Computed values

We ran phonons alone in r2SCAN, at 300 K on Nb₂CAs MAX phase (P6₃/mmc) and found that its mean free path of electrons at 300 K in r2SCAN, with any correction for spin-orbit coupling is 7.3 nm and its phonon-limited resistivity at 300 K in r2SCAN, with any correction for spin-orbit coupling is 18.16 μΩ cm.
We ran r2SCANh on MgMo2O4 (Fd-3m) and found that its formation energy is -2.1 eV per atom.
We ran AMSET (on r2SCAN's bands) on Sr₃Al₂P₄ (C2/c) (wavelength: 355, thickness: 2000, diameter: 50, bias: 3, gap: HSE06, bands: semilocal) and found that its mobility of electrons in the photodiode is 25.8 cm²/(V s) and its mobility of holes in the photodiode is 42.3 cm²/(V s).
We ran r2SCAN on the (21-31) surface of Mg3IrO6 (R-3) (remark: may be polar) and found that its surface energy is 1.4 J/m².
We ran r2SCAN on a NiPdSn₄(1 0 1) slab (P4/mmm) (no spin) and found that its work function is 4.3 eV.
We ran G0W0 with spin-orbit coupling on ScNbO₄ (Cmmm) and found that its calculated band gap is 3.8 eV. Experimentally, ScNbO4 (monoclinic wolframite-type, P2/c) has a band gap of 4.8 eV (powder, UV-vis diffuse reflectance).
We ran r2SCAN on Y₃Ge₃Si₂ (Fdd2) and found that its bulk modulus is 85 GPa.
When Cu₂BeGeS₄ (I-4) (temperature: 300) is calculated with Boltzmann equation in r2SCAN, the mean lattice thermal conductivity at 300 K by the Boltzmann equation in r2SCAN is 8.26 W/(m K), the lattice thermal conductivity in its worst direction at 300 K by the Boltzmann equation in r2SCAN is 8.23 W/(m K), the ratio of the best direction's lattice thermal conductivity to the worst's at 300 K by the Boltzmann equation in r2SCAN is 1.00, the mean width of the phonons, as a share of their frequency, at 300 K by the Boltzmann equation in r2SCAN is 1.71 % and the share of the lattice thermal conductivity that is tunnelling between modes at 300 K by the Boltzmann equation in r2SCAN is 1.30 %.
When ReTe₂ (P-1) is calculated with strained cells' levels (r2SCAN, without spin-orbit coupling), the electrons' deformation potential is 1.3 eV.
We ran r2SCAN on Ca₂Ni₂Zn (Immm) and found that its magnetic moment is 0.0 μB per atom.
When NaAlO₂ (Pna2₁) is calculated with r2SCAN, the lattice thermal conductivity in its best direction at 300 K by the Boltzmann equation in r2SCAN is 10.72 W/(m K).
When Cd₂ZnSe₂S (Imm2) is calculated with r2SCAN, the volume is 25 Å³ per atom.
When a Dy₂Hg₃(2 1 -1) slab (P2₁/m) is calculated with r2SCAN, the surface energy is 0.9 J/m².
We ran HSE06 on defect chalcopyrite HgIn₂Se₄ and found that its calculated band gap is 1.4 eV. Measurements on it find a band gap of 1.58 eV (experimental column of Table 2).
When CaIn₂P₂ (P6₃/mmc) is calculated with phonons at Γ and the response to a field (r2SCAN), the static permittivity, as AMSET was given it is 17.1 and the polar phonon's effective energy is 39 meV.
When MgHgSi₂P₄ (I-4) is calculated with HSE06, the calculated least direct gap is 2.21 eV, the calculated band gap with spin-orbit coupling is 2.19 eV, the density is 4.02 g/cm³ and the energy above competing phases is -5 meV/atom.
When the (10-12) surface of SrTl2 (P63/mmc) is calculated with r2SCAN+rVV10, the surface energy is 0.7 J/m².
We ran Boltzmann equation in r2SCAN+D4 on Ge₂Te₃ (P1) (temperature: 300) and found that its mean lattice thermal conductivity at 300 K by the Boltzmann equation in r2SCAN is 0.44 W/(m K), its lattice thermal conductivity in its worst direction at 300 K by the Boltzmann equation in r2SCAN is 0.24 W/(m K), its ratio of the lattice thermal conductivity in r2SCAN with dispersion forces at 300 K in the best direction to that in the worst is 2.42, its mean width of the phonons, as a share of their frequency, in r2SCAN with dispersion forces at 300 K is 2.1 % and its share of the lattice thermal conductivity that is tunnelling between modes at 300 K by the Boltzmann equation in r2SCAN is 17.00 %.
When Ba₂LaCu₂TaO₈ (P4/mmm) is calculated with r2SCAN, the largest atomic moment is 0.51 μB, the magnetisation is 0.00 T and the lead of parallel spins over the best other order is -74 meV per magnetic atom.
When Sr2CaP2 (Cmc21) is calculated with r2SCAN+rVV10, the lattice thermal conductivity along a at 300 K by the Boltzmann equation in r2SCAN is 2.34 W/(m K), the lattice thermal conductivity along b at 300 K by the Boltzmann equation in r2SCAN is 1.74 W/(m K), the lattice thermal conductivity along c at 300 K by the Boltzmann equation in r2SCAN is 1.79 W/(m K), the free path beyond which half of the heat is carried at 300 K by the Boltzmann equation in r2SCAN is 40.5 nm, the mean lattice thermal conductivity with one isotope of each element at 300 K by the Boltzmann equation in r2SCAN is 1.96 W/(m K) and the share of the heat-carrying phonons' scattering that is by four-phonon collisions at 300 K by the Boltzmann equation in r2SCAN is 5.0 %.
When SrZrSi₂O₇ (P2₁/c) is calculated with r2SCAN+rVV10, the volume is 13 Å³ per atom. Measurements on it find a volume of 13.28 Å³/atom (295 K, diffraction).
We ran derived from HSE06, and from the Bethe-Salpeter equation (on r2SCAN's bands, from G0W0's gap), with any spin-orbit correction on ZrGe2O6 (P-31m) and found that its photon energy of the first bright exciton, with its try's spin-orbit shift is 5.42 eV.
When hübnerite (MnWO₄) (temperature: 300) is calculated with Boltzmann equation in the hybrid HSE06, the mean width of the phonons, as a share of their frequency, at 300 K by the Boltzmann equation in HSE06 is 2.22 % and the share of the lattice thermal conductivity that is tunnelling between modes at 300 K by the Boltzmann equation in HSE06 is 7.08 %.
When a Mg₂HgSe₃(1 0 0) slab (Cmc2₁) is calculated with r2SCAN, the surface energy is 0.3 J/m².